DFT results

| Formula | Space group | experiment | Functional | Cell volume per atom [Å³ per atom] |
|---|---|---|---|---|
| Hf2Al3NbC6 | C2 | - | MACE-MPA-0 (machine-learned potential) | 11.3 |
| WCrSi4 | Cmmm | - | SevenNet-0 (machine-learned potential) | 12.8 |
| Hf2SnSiO8 | I-4m2, no. 119 | - | PBE | 12.2 |
| Li2BiNbO6 | R-3, no. 148 | - | SevenNet-l3i5 (machine-learned potential) | 11.7 |
| AlIn7O12 | P1, no. 1 | - | MACE-MPA-0+D3(BJ) (machine-learned potential) | 12.0 |
| Ba3As2O8 | R-3m | volume = 15.63 Å³/atom (diffraction) | SevenNet-0 (machine-learned potential) | 16.6 |
| SnSi4C5 | Cm, no. 8 | - | optB88-vdW | 11.5 |
| face-centered cubic yttrium | - | Y (P63/mmc): volume = 33.01 Å³/atom (diffraction) | optB88-vdW | 31.4 |
| BiAsAl2O6 | Pm, no. 6 | - | MACE-MPA-0 (machine-learned potential) | 12.0 |
| tungsten mononitride | P6_3mc, no. 186 | WN (P-6m2): volume = 10.23 Å³/atom (diffraction) | r2SCAN | 11.7 |
| Li2La2In11Ga | Fmm2, no. 42 | - | PBEsol | 23.7 |
| GaIn3As4 | R3m | - | PBE | 28.1 |
| TiMoN | I41md | - | MACE-MPA-0 (machine-learned potential) | 12.2 |
| Al2SeS | P63mc | - | PBE+D3(BJ) | 22.9 |
| BiSbTe3 | C2/m, no. 12 | - | PET-OMat-S+D3(BJ) (machine-learned potential) | 32.8 |
| Hf3ZrP4I4 | P3m1 | - | MACE-MPA-0+D3(BJ) (machine-learned potential) | 28.1 |